Rh3Sn2B [P6/mmm] by DFT (PBEsol) => bulk modulus K 174 GPa
Ta$_3$Zr$_2$ScC$_6$ [C2/m, #12] by r2SCAN meta-GGA => ρ 9.81 g/cm³, decomposition energy ΔE$_d$ (compound minus competing phases) -7 meV per atom, cohesive energy 7.95 eV/atom, density of states at the Fermi level 0.23 per eV per atom
Cd$_7$Hg$_3$F$_{20}$(100) surface [C2/m, #12] by r2SCAN+rVV10 => ionization energy 8.30 eV
HgBaO$_2$ [P6$_3$22, #182] by r2SCAN+rVV10 => V/N 20.8 Å^3/atom; vs experiment: volume = 20.59 Å³/atom (diffraction)
Bi$_6$SeO$_{12}$ [R-3, #148], Pb$_\text{Bi}$ defect by the study of a defect (r2SCAN, against HSE06's band edges) => defect formation energy (DFE) with E$_F$ at the center of the band gap, under defect-favoring growth conditions 0.26 eV
Zr$_8$C$_7$As$_2$ [P-3m1, #164] by r2SCAN meta-GGA => E$_{form}$ -0.91 eV/atom
ZrSc$_4$N$_4$ [C2/m, #12], H$_\text{i}$ defect by revTPSS (remark: in a cell of 18 atoms) => binding energy (BE) of one additional H atom 0.93 eV, change in cell volume induced by one extra hydrogen atom -0.5 Å3
LaNaSi$_4$ [P-3m1, #164] by r2SCAN meta-GGA => V/N 22.4 Å^3/atom